| Formula | Space group | System | measured | Method | Remark | Result |
|---|---|---|---|---|---|---|
| (11-20) trigonal dititanium carbide surface | R-3m | 4.6 Å film | - | PET-OMAD-S (machine-learned potential) | - | γ_surf 2.91 J m-2 |
| La3AgSiS7 | P63 | - | volume = 22.67 Å³/atom (293 K, diffraction) | r2SCAN | - | cell volume per atom 23.1 Å³/atom |
| V3Cr | Fm-3m | - | - | PBEsol | - | density of states N(E) averaged over approximately E_F ± 0.4 eV 1.355 states/eV per atom |
| TaWS4 | Cm | - | - | LDA | - | cell volume per atom 17.3 Å³/atom |
| ordered GeS0.5Se0.5 | P21/m | atomically thin sheet, 1 layer | - | WC | doubtful | directionally averaged hole effective mass (harmonic mean) 0.296 m_0 |
| Sn2GeTeSe5 | - | atomically thin sheet | - | r2SCAN | - | density of states N(E) averaged over approximately E_F ± 0.4 eV 0.191 states/eV per atom; ΔE_mix vs. isostructural 2D Sn2GeSe6 and 2D Sn2GeTe6 17.94 meV per atom |
| (100) antiferrodistortive strontium titanium trioxide surface | - | 8.2 Å film | - | LDA | - | average nearest-neighbor distance ⟨d_NN⟩ 1.974 Å; slab thickness between the outermost nuclei 7.406 Å; smallest interatomic separation 1.745 Å |
| ScTaPbGe3 | C2 | - | - | PBE | - | density of states N(E) averaged over approximately E_F ± 0.4 eV 0.424 states/eV per atom |
| VMo3N4 | P-3m1 | neutral N-site vacancy (next to 3 Mo and 3 V), 32-atom cell, from the pure elements | - | PBEsol | - | formation energy 2.55 eV |
| SiGe5N8 | Cc | neutral N vacancy (site 5 of 8), 28-atom cell, from the pure elements | - | PET-OMat-S+D3(BJ) (machine-learned potential) | - | formation energy 3.47 eV |
| KMo2AgC2 | P-6m2 | neutral Ag-site vacancy, 24-atom cell | - | PBEsol | - | mean radial shift ⟨Δr⟩ of the defect's first neighbours (negative if inward) 0.013 Å; largest displacement of a host atom 0.050 Å |
| W3MoS6Se2 | Cm | atomically thin sheet, 2 layers | - | PBE+D3(BJ) | - | energy of cleavage 0.58 J m-2 |
| Ca2Cd2AlAs | P-6 | Ge-for-As substitution (next to 3 Ca and 6 Cd), 1 in 6 | - | PET-OMAD-S (machine-learned potential) | - | substitutional energy 0.42 eV |
| caesium iodide | - | (110)-cut slab, about 10 Å thick, with Rb for the outermost Cs | - | r2SCAN | - | calculated band gap 3.70 eV |
| Au | - | (111) film, about 12 Å thick, with Fe for the outermost Au | - | PBE | - | calculated band gap 0.00 eV |
| (010) lead sulphite surface | P21/m | 5.3 Å film | - | HSE06@PBE | - | calculated band gap 4.39 eV |
| TiSnSSe3 | Pm | - | - | PBE+D3(BJ) | - | enthalpy of formation -0.74 eV atom⁻¹ |
| TaVN2 | P321 | - | - | PET-OMAD-S (machine-learned potential) | - | G_H 167.5 GPa; VRH Young's modulus 422.6 GPa; elastic modulus C11 484.9 GPa; elastic modulus C12 227.9 GPa; elastic modulus C13 151.1 GPa; elastic modulus C33 634.0 GPa |
| SnGe2SSe2 | P3m1 | (11-20) surface, 5.9 Å film | - | HSE03 | - | EA 4.00 eV |
| (110) Fe2PtPd surface | Pmmm | 4.3 Å film | - | PBEsol | - | γ_surf 1.99 J m-2 |
| Na2ThF6 | P-62m | (10-10) surface, 20.7 Å film | - | PBEsol | - | EA 1.33 eV |
| (110) α-elemental tin surface | - | 9.4 Å film, hydrogen-capped | - | r²SCAN+rVV10 | - | valence band maximum below the vacuum level 4.72 eV |
| CsScBrCl2 | P4/mmm | - | - | PBEsol | doubtful: the cell and its end members may not have kept one structure | energy of mixing ΔE_mix (reference states: CsScBr3 and CsScCl3, both in space group Pm-3m) 6.403 meV per atom |
| graphite (C) | P63/mmc | - | volume = 8.82 Å³/atom (diffraction) | rev-vdW-DF2 | - | cell volume per atom 8.7 Å³/atom |
| CaGa | Cmcm | - | - | PBEsol | - | cell volume per atom 24.8 Å³/atom |
| Ga2AlP2As | Cm | - | - | PBEsol | - | lattice constant a 12.94 Å; b-axis length 3.906 Å; unit cell dimension c 5.513 Å; D_calc 3.995 g/cm³; average nearest-neighbor distance ⟨d_NN⟩ 2.371 Å; cell angle beta (conventional cell) 115.2 deg |
| (110) indium monoantimonide-I surface | - | 11.7 Å film | - | PBE | - | γ_surf 0.36 J m-2 |
| ordered Si1.5Ge1.5N4 | Pm | neutral Si-site vacancy (site 3 of 3), 28-atom cell, from the pure elements | - | PBE+D3(BJ) | doubtful: it includes the strain energy of another functional's geometry | formation energy 11.38 eV |
| AlBSb2 | P-4m2 | Ge substituting for B, 1 in 8 | - | PBEsol | - | substitutional energy -0.75 eV |
| (110) zinc-blende aluminum monophosphide surface | F-43m | 5.8 Å film | - | LDA | - | EA 5.40 eV |
| BiSbSTe2 | R3m | - | - | MACE-MPA-0+D3(BJ) (machine-learned potential) | - | elastic modulus C44 23.12 GPa; Voigt-Reuss-Hill Poisson ratio ν_VRH 0.268 |
| (11-20) molybdenum mononitride surface | P63/mmc | 7.2 Å film | - | PBEsol | doubtful: it includes the strain energy of another functional's geometry | γ_surf 2.82 J m-2 |